Simulation summary

trigonal GaAlSb2 (P3m1, trigonal) was studied in GGA-PBEsol (remark: without LO-TO splitting), where its highest zone-center phonon equals 315 cm-1. Within GGA-PBE, double perovskite Ba2YNbO6 (biaxial ε∥ = -0.5%, (111) plane) (remark: without LO-TO splitting) is found to have a highest zone-center phonon of 781 cm-1. In the lab, unstrained Ba2YNbO6 (Fm-3m) shows a highest zone-centre phonon of 806 cm⁻¹ (powder, Raman). Within GGA-PBE, trigonal CdZnTe2 (P3m1, trigonal) (remark: without LO-TO splitting) is found to have a highest zone-center phonon of 164 cm-1. tetragonal HfZrN2 (P4/mmm, tetragonal) (-2% axial strain in the [100] direction) was studied in GGA-PBEsol (remark: without LO-TO splitting), where its highest zone-center phonon equals 540 cm-1. Within GGA-PBEsol, LiNa2CuSe2 (P-6m2) (-0.5% biaxial strain in the (0001) plane) (remark: without LO-TO splitting) is found to have a highest zone-center phonon of 469 cm-1. Within MEAM (force field), orthorhombic PdNi3 (Cmmm, orthorhombic) (remark: without LO-TO splitting) is found to have a highest zone-center phonon of 291 cm-1. CuPt-ordered InGaAs2 was studied in PET-MAD-S 1.6 (machine-learned potential) (remark: without LO-TO splitting), where its highest zone-center phonon equals 242 cm-1. Within GGA-PBEsol, cubic NbN (Fm-3m, cubic) (remark: without LO-TO splitting) is found to have a highest zone-center phonon of 410 cm-1.